Simulation summary

Calculations on the molybdenum selenide Mo₅Se₈ (R3m, rhombohedral) with r2SCAN+rVV10 yield a computed band-gap energy of 0.00 eV.
Calculations on Fe₂AlB₂ MAB phase with DFT-PBEsol yield a density of 6.00 g/cm³, an energy relative to competing phases of 4 meV atom⁻¹ and a total DOS at the Fermi energy of 0.52 per eV per atom.
With DFT (r2SCAN), we obtain for ScTi₂VRu₈Ge₃As (P4/mmm, tetragonal) (spin polarisation off) a density of 9.69 g/cm³, a cohesive energy per atom of 5.79 eV/atom and a total DOS at the Fermi energy of 0.515 per eV per atom.
With DFT (r2SCAN), we obtain for TaSiO₄ (Pnma, orthorhombic) a density of 6.58 g/cm³, an energy relative to competing phases of 114 meV atom⁻¹ and a cohesive energy per atom of 6.86 eV/atom.
With DFT (r2SCAN), we obtain for the hafnium titanium nitride Hf₃TiN₅ (P6₃/mmc, hexagonal) a formation energy from the elements of -1.78 eV/atom.
Calculations on the tantalum molybdenum carbide Ta₂MoC₂ (P4/nmm, tetragonal) with PET-MAD, harmonic, on a structure that the potential relaxed and DFT didn't yield a minimum optical mode frequency at Γ from a machine-learning force field (MLFF, imaginary modes negative) of 68 cm^-1, a ML-potential frequency of the top Gamma-point phonon excluding the LO shift of 688 cm^-1, a lowest cell-doubling zone-boundary phonon frequency (MLIP, imaginary modes shown as negative) of 35 cm^-1, a most negative phonon frequency (MLIP, 0 if no imaginary modes) of 0 cm^-1, a highest phonon frequency from a machine-learned interatomic potential of 693 cm^-1 and an average phonon frequency from a machine-learning interatomic potential of 315 cm^-1.
With DFT (r2SCAN), we obtain for La3PdInS7 (P63) a computed band-gap energy of 0.20 eV.
Calculations on intermetallic TiW₃ (Immm, orthorhombic) with DFT (r2SCAN) yield a density of 15.71 g/cm³, an energy relative to competing phases of 23 meV atom⁻¹, a cohesive energy per atom of 7.20 eV/atom and a total DOS at the Fermi energy of 0.74 per eV per atom.
Calculations on K2Fe2O(BO3)2 (P321) with r2SCAN+U+rVV10 yield a density of 2.88 g/cm³ and an energy relative to competing phases of 38 meV atom⁻¹.
Calculations on the aluminum molybdenum telluride Al₂MoTe₄ (P2₁/m, monoclinic) with r2SCAN+rVV10 yield a formation energy from the elements of -0.40 eV/atom.
With r2SCAN+rVV10, we obtain for the rubidium manganese arsenide RbMnAs (P4/nmm, tetragonal) a maximum atomic magnetic moment μ_max of 4.09 Bohr magnetons, a net magnetization of 0.00 T and an energetic preference for ferromagnetism over the lowest-lying alternative ordering of -354 meV per magnetic atom. Experiment gives it an ordered moment of 4.05 μB (for Mn, at 10.6 K, by neutron diffraction).
Calculations on the tantalum platinum carbide Ta₃Pt₄C (R-3, rhombohedral) with DFT (r2SCAN) yield a density of 18.44 g/cm³, an energy relative to competing phases of 326 meV atom⁻¹, a cohesive energy per atom of 7.23 eV/atom and a total DOS at the Fermi energy of 0.72 per eV per atom.